Simulation summary

| Crystal | Symmetry | System | Functional | Result | experimental value |
|---|---|---|---|---|---|
| Na3OsBr8 | C222 | - | r2SCAN+rVV10 | average QTAIM charge of Na 0.87 e; average QTAIM charge of Os 1.25 e; average QTAIM charge of Br -0.48 e | - |
| Y$_{2}$AgC | P2$_{1}$/m | - | r²SCAN | principal component of the electric field gradient at the silver site 3.00 ×10²¹ V/m²; quadrupole asymmetry parameter for silver 0.41; principal component of the electric field gradient at the carbon site 0.49 ×10²¹ V/m²; quadrupole asymmetry parameter for carbon 0.01 | - |
| Y6Ni2Te | Immm | - | r²SCAN | interband imaginary permittivity ε″ at 3 eV 11; interband imaginary permittivity ε″ at 5 eV 6.3 | - |
| V$_{4}$O$_{3}$F$_{9}$ | P1 | - | r2SCAN+U | onset of opposite-spin states below the top of the valence band 2.48 eV; opposite-spin conduction band edge above the CBM 0.79 eV | - |
| LaYRh | P2$_{1}$/c | - | r²SCAN | reflectivity for light of wavelength 450 nm 41 %; reflectivity for light of wavelength 550 nm 47 %; reflectivity for light of wavelength 633 nm 55 %; reflectivity for light of wavelength 650 nm 55 % | - |
| KPdF$_{6}$ | R-3m | - | r²SCAN | CIELAB lightness L* 27; a* 19; b* value -12; CIE 1976 a,b chroma 22 | - |
| V$_{3}$Se$_{4}$ | P6$_{3}$/m | - | r²SCAN | average QTAIM charge of V 1.32 e; average QTAIM charge of Se -0.99 e | - |
| Mn$_{2}$PtSe$_{6}$ | C2/m | - | r2SCAN+rVV10 | electron effective mass m* 1.10 mₑ | - |
| BiNiPtO$_{6}$ | P4$_{2}$nm | - | r2SCAN+U shifted to the HSE06 gap | long-wavelength limit of the optical refractive index n$_{∞}$ 3.49; electronic part of the relative permittivity (ε$_{el}$) 12.2; refractive index at 589 nm 3.26; birefringence in the long-wavelength limit 0.288; Δn at 589 nm 0.209; direct-transition absorption onset at α = 1 × 10⁴ cm⁻¹ 1.01 eV | - |
| Mg$_{6}$InSn$_{12}$ | R-3 | Sn-119 Mossbauer data | r²SCAN | site-averaged isomer shift δ$_{IS}$ (CaSnO$_{3}$ or SnO$_{2}$ reference) 2.73 mm/s | - |
| cubic antiperovskite Mn3AgN | - | - | r²SCAN | average QTAIM charge of Mn 0.88 e; average QTAIM charge of Ag -0.95 e; average QTAIM charge of N -1.68 e | - |
| AgOsCl$_{6}$ | P4$_{2}$/m | - | r²SCAN | distance to the convex hull 0.0 meV/atom; E$_{coh}$ per atom 3.01 eV/atom; mass density 4.19 g/cc; SOC-corrected formation energy -0.659 eV/atom | - |
| Sr$_{2}$GaAl | P2$_{1}$/m | - | r²SCAN | orbital-resolved DOS at E$_{F}$ for Sr 4d (eV⁻¹ per Sr atom) 0.57; orbital-resolved DOS at E$_{F}$ for Ga 4s (eV⁻¹ per Ga atom) 0.017; orbital-resolved DOS at E$_{F}$ for Ga 4p (eV⁻¹ per Ga atom) 0.79; orbital-resolved DOS at E$_{F}$ for Al 3p (eV⁻¹ per Al atom) 0.90 | - |
| Ca$_{3}$Fe$_{3}$N$_{5}$ | P-1 | - | r²SCAN | calculated smallest valence-to-conduction band separation at the same k-point 0.90 eV | - |
| Nb$_{2}$WSeS$_{5}$ | Cm | - | r2SCAN+rVV10 | plasma frequency 2.72 eV; root mean square (RMS) electron velocity on the Fermi surface 3.13 ×10⁵ m/s; resistivity–mean free path product (ρλ) 21.3 ×10⁻¹⁶ Ω m²; lowest plasma frequency ω$_{p}$ 0.41 eV; largest principal plasma frequency 3.35 eV; ρλ along the most favorable axis 14.3 ×10⁻¹⁶ Ω m² | - |
| C6H4O2NCl | P-1 | - | r2SCAN+rVV10 | V/N 10.6 Å^3/atom | volume 11.01 Å³/atom (90 K, diffraction) |